DFT results

compound, space group, case, theory, result, experiment
SrCa5Sn3, "P3m1, no. 156", -, DFT-r2SCAN, ρ 3.22 g/cc; energy relative to competing phases 37 meV per atom; E_coh per atom 3.19 eV atom⁻¹, -
RbGaS3, "P21/c, no. 14", -, r2SCAN+rVV10, ρ 3.11 g/cc; energy relative to competing phases 46 meV per atom; E_coh per atom 3.58 eV atom⁻¹, -
CuPt-type In0.5Ga0.5P, -, -, DD-RSH-CAM with spin-orbit coupling, calculated band gap 1.5 eV, "band gap 1.8 eV (CuPt-ordered, 298 K, spontaneously ordered sample, approximate value)"
Cu2BH3S4, Cm, -, HSEsol, calculated smallest direct gap 3.41 eV; ρ 3.31 g/cc; energy relative to competing phases -11 meV per atom, -
ScCrTe6, "R-3, no. 148", -, DFT-r2SCAN, largest atom-resolved magnetic moment 2.95 μB; spontaneous magnetization 0.00 T; E(lowest non-FM order) − E(FM) -21 meV per magnetic atom, -
M'-yttrium orthotantalate, -, -, DFT-HSE06, E_form -3.4 eV atom⁻¹, "formation enthalpy -2067 kJ/mol (M' monoclinic, powder, 298 K, oxide melt solution calorimetry with literature oxide enthalpies)"
K3Mn2O8, "R-3m, no. 166", -, "PBEsol+DMFT at 600 K, paramagnetic", "mass renormalisation factor within DMFT 1.3; linear specific-heat coefficient γ (DMFT, per f.u.) 45.4 mJ/(mol K²); max. local √⟨m_z²⟩ (DMFT) 1.81 μB; largest long-time local moment (z component, paramagnetic DMFT) 0.5 μB; DMFT gap in the paramagnetic phase 0.0 eV", -
CsSb3F10, "Cm, no. 8", -, DFT-r2SCAN, magnetic moment per atom 0.0 μB/atom, -
ZrNbI5, P-1, -, r2SCAN+D4, cell volume per atom 34 Å³/atom, -
Li10MoSi3O14, "P1, no. 1", -, "a learned potential, on a structure that the potential relaxed and DFT didn't", "volume after relaxation with a machine-learning interatomic potential instead of DFT 10.08 Å³/atom; MLIP formation energy (MLIP-relaxed structure, no DFT relaxation) -2.653 eV atom⁻¹; energy relative to competing phases from a machine-learning potential, on a geometry optimized with the potential but not with DFT 15 meV per atom", -
Ag2HgP2, "Cmcm, no. 63", -, r2SCAN+rVV10, magnetic moment per atom 0.0 μB/atom, -
NaGeB3, "Pm, no. 6", -, DD-RSH-CAM with spin-orbit coupling, offset of the lowest direct gap above the band gap calculated with DD-RSH-CAM 0.00 eV, -
Na5TlGa4, I41/a, -, DFT-r2SCAN, ρ 4.73 g/cc; energy relative to competing phases 72 meV per atom; E_coh per atom 1.99 eV atom⁻¹; N(EF) 0.13 per eV per atom, -
Mn2SiO4 (dimanganese silicate), "Fd-3m, no. 227", "double counting: following, kelvin: 600", "PBEsol+DMFT at 600 K, paramagnetic", "paramagnetic DFT+DMFT gap 4.5 eV; largest long-time local moment (z component, paramagnetic DMFT) 4.8 μB; max. local √⟨m_z²⟩ (DMFT) 4.86 μB", -
La2GaGe2, "Amm2, no. 38", -, DFT-r2SCAN, magnetic moment per atom 0.1 μB/atom, -
HfFeB3, Cmcm, -, DFT-r2SCAN, E_form -0.6 eV atom⁻¹, -
Sr2CoOsO6, "P-1, no. 2", -, r2SCAN+U, largest atom-resolved magnetic moment 2.62 μB; spontaneous magnetization 0.00 T; modulus of the electron spin polarization P(EF) 0.0 %; E(lowest non-FM order) − E(FM) -17 meV per magnetic atom, -
MnBr2 (manganese dibromide), "Pbcn, no. 60", -, r2SCAN+U+rVV10, largest atom-resolved magnetic moment 4.53 μB; spontaneous magnetization 0.00 T; E(lowest non-FM order) − E(FM) -31 meV per magnetic atom, "MnBr2 (trigonal, P-3m1): ordered moment 5 μB (for Mn, 1.35 K)"
ordered Ta1.5Nb0.5Ni, "F222, no. 22", -, DFT-r2SCAN, ρ 13.46 g/cc; energy relative to competing phases 21 meV per atom; E_coh per atom 6.81 eV atom⁻¹; N(EF) 1.14 per eV per atom, -
KAgF4 (potassium tetrafluoroargentate), "I4/mcm, no. 140", -, DFT-r2SCAN, ρ 3.75 g/cc; energy relative to competing phases -75 meV per atom; E_coh per atom 3.13 eV atom⁻¹, "density 3.81 g/cm³ (KBrF4 type, powder, X-ray density)"
NiTeO3, Pnma, -, r2SCAN+rVV10, magnetic moment per atom 0.0 μB/atom, -
LiNiMnO4, Imma, -, DFT-r2SCAN, cell volume per atom 9 Å³/atom, -
TcO(SO4)·H2O, P-1, -, DFT-r2SCAN, cell volume per atom 11 Å³/atom, -
cubic perovskite barium ruthenium trioxide, "Pm-3m, no. 221", -, DFT-r2SCAN, ρ 7.35 g/cc; energy relative to competing phases 31 meV per atom; E_coh per atom 5.39 eV atom⁻¹; N(EF) 0.25 per eV per atom, -